DFT results

In experiments on Bi2Te3 (R-3m), the volume is 33.95 Å³/atom (diffraction). rev-vdW-DF2 gives Bi2Te3 [P-3m1] a V/N of 35.8 Å³/atom.

r²SCAN gives InFe3 [Fm-3m] a maximum local spin moment of 2.824 Bohr magnetons.

r²SCAN gives NaBrF2 [R-3m] (at 5 GPa) a calculated lowest direct band-gap energy E_dir of 1.546 eV.

HSE06 predicts that Sn4AuPd [P4/mmm] has a calculated bandgap of 0.00 eV.